Simulation summary

orthorhombic Pb<sub>2</sub>CdTe<sub>3</sub>(001) slab (No. 71), film thickness 13.2 Å | HSE06 | electron affinity χ 3.76 eV
Cd3SSeTe (Imm2, orthorhombic), (100) slab, 6.5-Å-thick slab | r2SCAN | calculated minimum direct band gap 1.618 eV
monoclinic ordered ZnS<sub>0.2</sub>Se<sub>0.4</sub>Te<sub>0.4</sub>(010) slab (No. 8), film thickness 4.1 Å | HISS | electron affinity χ 2.77 eV
tetragonal RhCo<sub>4</sub>Ga<sub>5</sub> (No. 123) | HSE06 (remark: doubtful) | spin polarization ratio near the Fermi energy -16.52 %
L12 Pt<sub>3</sub>Ag(311) slab, film thickness 7.1 Å | r2SCAN | work function φ 5.24 eV
cubic Ti<sub>6</sub>Ru<sub>7</sub>Al<sub>16</sub> (No. 225), neutral V<sub>Ti</sub> center, 29-atom simulation cell | MGGAC | electronic density of states near the Fermi level (within about 0.4 eV) 0.502 states/eV per atom
tetragonal Mg<sub>4</sub>Pd<sub>5</sub>Au(110) slab (No. 123), film thickness 9.1 Å | HSE03 | calculated bandgap energy 0.00 eV
cubic Ti<sub>4</sub>Co<sub>7</sub>Ge<sub>6</sub> (No. 229), neutral O<sub>i</sub> center, vs. pure elements, 34 atoms/cell | MS1 (remark: doubtful: it includes the strain energy of another functional's geometry) | defect formation energy -0.55 eV
triclinic Ta<sub>2</sub>Nb<sub>4</sub>As<sub>3</sub>P<sub>3</sub> (No. 1), Hf<sub>Nb</sub> center (site 3 of 4), substituted fraction x = 1/16 | PET-OMat-S (machine-learned potential) | substitutional energy -0.49 eV
Ca2MgS3 (P-3m1), (10-10) surface, 10.1 Å film | HSE06 | nearest-neighbor distance averaged over all atoms 2.592 angstrom | height difference between the highest and lowest nuclei in the film 9.732 angstrom | closest atom–atom distance 2.393 angstrom
NbP2 (C2/m), (010) surface, 9.7 Å film | r2SCAN | nearest-neighbor distance averaged over all atoms 2.405 angstrom | height difference between the highest and lowest nuclei in the film 8.281 angstrom | closest atom–atom distance 2.156 angstrom
orthorhombic GeSe | HLE17 | calculated largest energy gap near the Fermi level 1.443 eV | calculated energy of the lowest unoccupied state relative to the highest occupied state 1.443 eV; vs experiment: band gap = 1.2 eV (optical)